DFT results

PET-OMat-S (machine-learned potential) run on Bi2 Ca1 Pb1 [No. 123] finished: bulk modulus = 38 GPa
PET-OMat-S (machine-learned potential) run on Fe2SeTe [P-3m1] finished: bulk modulus = 84 GPa
MACE-MPA-0 (machine-learned potential) run on Ge1 Pd1 Pt5 Si5 [No. 6] finished: bulk modulus = 172 GPa
MACE-MPA-0 (machine-learned potential) run on Si8 Ta1 W3 [No. 139] finished: bulk modulus = 288 GPa
DFT (PBE) run on alpha-CsCl [No. 221] finished: bulk modulus = 21 GPa; vs measured: bulk modulus = 18.2 GPa (295 K, average of room-temperature measurements in Landolt-Börnstein)
DFT (PBE) run on Hf1 P2 Zn1 [No. 160] finished: bulk modulus = 63 GPa
PBE+D3(BJ) run on diamond-cubic Ge finished: bulk modulus = 63 GPa; vs measured: bulk modulus = 74.9 GPa (diamond structure, 295 K)
DFT (PBE) run on β-tin Si finished: bulk modulus = 107 GPa; vs measured: Si (diamond, Fd-3m): bulk modulus = 98 GPa
DFT (PBEsol) run on InGaAlP3 [P3m1] finished: bulk modulus = 78 GPa
PET-MAD-S 1.6 (machine-learned potential) run on PbSi4CGe4 [R3m] finished: bulk modulus = 49 GPa
PET-MAD-S 1.6 (machine-learned potential) run on Ca2 Sb1 [No. 139], same cell size and shape as Ca2Bi finished: bulk modulus = 33 GPa
MACE-MPA-0 (machine-learned potential) run on AgInTe2 [R3m] finished: bulk modulus = 34 GPa; vs measured: AgInTe2 (I-42d): bulk modulus = 34.01 GPa (powder)
MS2 run on C1 Ga1 Li1 [No. 194] finished: bulk modulus = 80 GPa
SevenNet-0 (machine-learned potential) run on ThNi2H2 [P6/mmm] finished: bulk modulus = 141 GPa
DFT (PBEsol) run on Hg1 Mg3 Se2 Te2 [No. 47] finished: bulk modulus = 57 GPa
EAM (force field) run on Co2 Fe1 Mg1 [No. 123] (remark: doubtful: it relaxed to a cell whose proportions differ from the given one's by over 8%) finished: bulk modulus = 113 GPa